Calculations on PtNa2O6 (R-3) (at p = 6 GPa) with PBEsol (remark: doubtful) yield a harmonic mean of the directional hole effective masses of 2.273 m0. Calculations on cubic perovskite TiBaO3 with PBE yield an average volume per atom of 13.1 A^3/atom. Experimentally, it has a volume of 12.86 Å³/atom (diffraction). Calculations on GaIn3N3Sb (Pm) with PET-OMAD-S (machine-learned potential) yield an enthalpy of formation of 0.16 eV per atom. With HSE06, we obtain for SnSi3Ge4 (Amm2) (-2.4% biaxial strain in the (010) plane) a calculated minimum direct energy gap of 0.293 eV. With HSE06@PBE, we obtain for CO2 (C2221) a calculated band gap E_g of 9.22 eV. Calculations on double perovskite Ba2NiMoO6 (Fm-3m) (at 4.5 GPa) with PET-OMat-S (machine-learned potential) yield an average volume per atom of 13.1 A^3/atom. As measured, Ba2NiMoO6 (Fm-3m) at ambient pressure has a volume of 13.03 Å³/atom (diffraction). Calculations on GeSi2O6 (C2) (-0.75% uniaxial strain along [001]) with rigid-ion Morse (force field) yield a strain energy per atom of 0.183 meV/atom and a stress along the uniaxial loading direction (positive for tension) of -0.547 GPa. Calculations on FeCoSi4 (R-3m) (-1.2% biaxial strain in the (0001) plane) with PBE yield an average volume per atom of 12.8 A^3/atom.